HSE06 predicts that LiAlH4 in No. 215 has a calculated VBM–CBM gap of 5.0 eV.
PBE+D2 predicts that ScVAs2Cl2 in No. 6 has a calculated VBM–CBM gap of 0.4 eV.
PBE+D3(BJ) predicts that a 2D slab of In3GaS4 in No. 8 (1 layer) has a calculated VBM–CBM gap of 1.8 eV.
r²SCAN predicts that a BeZn2S3(11-20) slab in No. 156 (5.5 Å film) has a calculated VBM–CBM gap of 2.9 eV.
Experimentally, CuInTe2 (I-42d) has a band gap of 0.95 eV. PBEsol predicts that chalcopyrite CuInTe2 (remark: doubtful: the gap is so narrow that the bands may be crossed or inverted) has a calculated VBM–CBM gap of 0.0 eV.
When BAs (cubic, F-43m) is measured, the band gap is 2.1 eV (single crystal, (110) face, approximate, interior of cleaved surface, p-type, possible tip-induced band bending, scanning tunnelling spectroscopy). LDA gives a cubic BAs(110) slab in No. 216 (8.4 Å film) a calculated VBM–CBM gap of 0.4 eV.
Measurements on ScCuS2 (P3m1) find a band gap of 2.05 eV (powder, diffuse reflection spectroscopy). HSE06 predicts that ScCuS2 in No. 156 has a calculated VBM–CBM gap of 2.0 eV.
When InGaS3 (P61) is measured, the band gap is 2.73 eV (imaging spectroscopic ellipsometry). PBE0@PBE predicts that InGaS3 in No. 9 has a calculated VBM–CBM gap of 3.1 eV.
PBE0@PBE gives a 2D slab of Hf2SnS3Se3 in No. 8 (1 layer) a calculated VBM–CBM gap of 1.9 eV.
PBEsol gives a D019 MoCo3(0001) slab (8.2 Å film) a calculated VBM–CBM gap of 0.0 eV.
HSE03 predicts that Pb4SnS2Te3 in No. 166 has a calculated VBM–CBM gap of 0.6 eV.
In the lab, GaTe0.5Se0.5 (alloy, monoclinic, C2/m) shows a band gap of 1.8 eV (nanostructure, photoluminescence). r²SCAN gives a 2D slab of Ga2TeSe in No. 160 (2 layers) a calculated VBM–CBM gap of 1.3 eV.